CsYCdTe$_2$Se in #63 by PET-OMat-S+D3(BJ) (machine-learned potential) => Hill shear modulus 14.75 GPa, E$_{VRH}$ 36.53 GPa, highest Γ-point phonon frequency of the simulation cell 186.9 cm⁻¹, energy relative to the composition-weighted average of CsYCdSe$_3$ and CsYCdTe$_3$ in their Cmcm forms -1.396 meV atom⁻¹, VRH Poisson's ratio 0.238, longitudinal acoustic velocity (polycrystalline average) 2.813 km s⁻¹
CdHg4S5 in Imm2, (100) surface, 4.2 Å film by DFT-PBEsol => calculated E$_g$ (direct) 1.360 eV
rock-salt PbSe, H$_{\mathrm{i}}^{×}$, 32-atom cell, from the pure elements by AM05 (remark: doubtful: it includes the strain energy of another functional's geometry) => defect formation energy 1.53 eV
half-Heusler TiPtGe (110) surface, 12.5 Å film by DFT-PBE => conduction band minimum below the vacuum level 4.08 eV
PdPb$_2$ (101) surface in #140, 11.3 Å film by r2SCAN+SOC => electron work function 4.05 eV
Li$_4$AgCuSb$_2$ (11-20) surface in #160, 6.9 Å film by vdW-DF-C09 => ionization potential 3.58 eV
wurtzite ZnS (10-10) surface in #186, 9.8 Å film by DFT-PBE => ionization potential 5.94 eV [experimental value: ZnS (phase not stated): ionisation energy 7.5 eV (photothreshold)]
body-centered cubic Mo (110) surface, 11.1 Å film by r2SCAN+D3(BJ)-ATM+SOC => electron work function 4.52 eV [experimental value: work function 4.95 eV ((110) face)]